DFT results

Q: What does GAM give for Cu3Rh5 [Cmmm]?
A: The volume is 14 Å³ per atom.

Q: What does DFT (PBEsol) give for BiCa4N2SbZn2 [P4/mmm] (P4/mmm ordered phase, 0% dissimilar pairs)?
A: The volume is 20 Å³ per atom.

Task: estimate the DFT (PBEsol) result for Np3Tl [Pm-3m].
Answer: volume 23 Å³ per atom
When it is measured, the volume is 26.16 Å³/atom (diffraction).

Q: What does MACE-MPA-0 (machine-learned potential) give for Ge2Ni2PdRh [P4mm] (under uniaxial strain of +1.5% in the [100] direction)?
A: The volume is 14 Å³ per atom.

Task: estimate the MACE-MPA-0 (machine-learned potential) result for Ga4Sb2SnTe [Fmm2] ((001) in-plane biaxial strain of +1.6%).
Answer: volume 31 Å³ per atom

Task: estimate the DFT (PBEsol) result for Ir4NiRu [Amm2].
Answer: volume 13 Å³ per atom

Task: estimate the hybrid DFT (HSE06) result for V3Pd2Pt [P4/mmm].
Answer: volume 14 Å³ per atom

Task: estimate the AM05 result for BGaV2 [P6_3/mmc].
Answer: volume 12 Å³ per atom